Simulation summary

PbO (Pnma, no. 62), -1% biaxial strain in the (100) plane | r²SCAN+rVV10 | perpendicular strain ε⊥ along the (100) normal 0.805 %
Cs2InP (Amm2, no. 38) | SCAN+rVV10 | direction-averaged hole mass mh (harmonic mean) 1.629 m_0
rhombohedral FeF3 (R-3c) | HSE (remark: not the ground state) | atomic volume 13.5 Å3/atom [lab value: volume 12.98 Å³/atom (diffraction)]
Fe3PtNi2 (Cmmm, no. 65) | GGA-PBEsol | density of states N(E) averaged over approximately EF ± 0.2 eV 0.621 states/eV per atom | spin polarization near the Fermi level -37.66 % | polycrystalline shear modulus in the Voigt-Reuss-Hill approximation 105.1 GPa | E_Hill 272.2 GPa | highest spin moment of any atom 2.739 μ_B | ν (Hill average) 0.295
Pb2MgS3 (P-3m1, no. 164) | rev-vdW-DF2 | computed min. direct gap 0.852 eV
TaPt (Pmma), +2% uniaxial strain along [001] | r²SCAN+SOC | atomic volume 16.3 Å3/atom
PbZnS2 (R-3m, no. 166) | GGA-PBEsol | atomic volume 20.3 Å3/atom
Ni2Si (P4/nmm, no. 129) | MN15-L (remark: doubtful: the average over energy may be far from the value at the Fermi level itself, and can even change the other way) | density of states N(E) averaged over approximately EF ± 0.2 eV 0.200 states/eV per atom
Zr3VN4 (Pmm2, no. 25), on the lattice of Zr3TiN4 | PBEsol+DMFT | largest lasting magnetic moment of any d shell in the paramagnetic regime 0.575 μ_B | largest instantaneous d-electron local moment 1.812 μ_B | quasiparticle mass enhancement 1.375
ZrSe2 (R-3m), on the lattice of ZrS2 | r²SCAN+D3(BJ) (remark: without LO-TO splitting) | highest phonon wavenumber at q = 0 (without LO–TO splitting) 286 cm-1
AlCu (P6/mmm, no. 191), +2.4% uniaxial strain along [1-100], other dimensions held | HSEsol | density of states N(E) averaged over approximately EF ± 0.2 eV 0.250 states/eV per atom | uniaxial stress (+ tensile, − compressive) 3.885 GPa
Co5Al4Ge (P4/mmm, no. 123), +0.5% uniaxial strain along [001] | r²SCAN | atomic volume 11.5 Å3/atom
Zr2InAl (P4/mmm, no. 123), +0.5% biaxial strain in the (100) plane | SCAN | atomic volume 20.5 Å3/atom
hexagonal CrSi2, -1.5% biaxial strain in the (0001) plane, other dimensions held | SCAN | elastic strain energy 8.613 meV atom⁻¹ | average in-plane stress (tensile positive) -8.435 GPa
AgBSe2 (C2/m, no. 12) | LDA | atomic volume 19.4 Å3/atom
CaMg2Sb2 (P-3m1, no. 164), +1% biaxial strain in the (0001) plane | GGA-PBEsol | lowest optical phonon frequency at Γ (imaginary shown as negative) 76.15 cm-1 | average κL at 300 K 4.677 W/mK | in-plane (⊥ c) lattice thermal conductivity at 300 K 4.739 W/mK | phonon thermal conductivity along the c-axis at 300 K 4.554 W/mK | directionally averaged lattice thermal conductivity at 300 K without isotope scattering 4.729 W/mK [lab value: unstrained CaMg2Sb2 (P-3m1): thermal conductivity 4.55 W/(m K) (polycrystal, 295 K, laser flash)]
palmierite-type Ba3Nb2O8 (R-3m), -2.4% biaxial strain in the (0001) plane | HISS | computed band-gap energy 6.97 eV
InGaAl2N4 (P-42m), at 10 GPa | LDA | atomic volume 11.0 Å3/atom
Pb2AlTaO6 (Fm-3m, no. 225) | HSE | atomic volume 12.0 Å3/atom
Co2LiSn (Fm-3m) | GGA-PBEsol | density of states N(E) averaged over approximately EF ± 0.2 eV 0.795 states/eV per atom | mean magnitude of the group velocity on the Fermi surface 3.044 10⁵ m/s | polycrystalline shear modulus in the Voigt-Reuss-Hill approximation 73.31 GPa | E_Hill 187.8 GPa | elastic stiffness coefficient c11 203.3 GPa | elastic stiffness coefficient c12 112.2 GPa
Be3Zn2S3Se2 (R3m, no. 160) | GGA-PBEsol | atomic volume 17.3 Å3/atom
SrAl4O7 (C2/c, no. 15) | SevenNet-0 (machine-learned potential) | atomic volume 13.5 Å3/atom [lab value: volume 13.03 Å³/atom (diffraction)]
SrTiN2 (I-42d) | r²SCAN-L | conduction-band effective mass 1.63 m_0
A15 Ti3Pt | TM | density of states N(E) averaged over approximately EF ± 0.2 eV 1.232 states/eV per atom